First-principles data

We ran MACE-MPA-0 (machine-learned potential) on La1 Pb2 (I41/amd) and found that its formation energy is -0.3 eV per atom. Experiment gives La1 Pb2 (phase not stated) a formation enthalpy of -180.8 kJ/mol (direct isoperibol calorimetry). We ran N12 on heazlewoodite-type Ni3Se2 and found that its volume is 15 Å³ per atom. In experiments on it, the volume is 15.22 Å³/atom (diffraction). When Pd1 Zn1 Zr4 (P4/mmm) is calculated with r2SCAN (remark: without LO-TO splitting), the highest zone-center phonon is 222 cm⁻¹. We ran PBEsol on Al3 Ni2 Sr1 (P6/mmm) (remark: without LO-TO splitting) and found that its highest zone-center phonon is 398 cm⁻¹.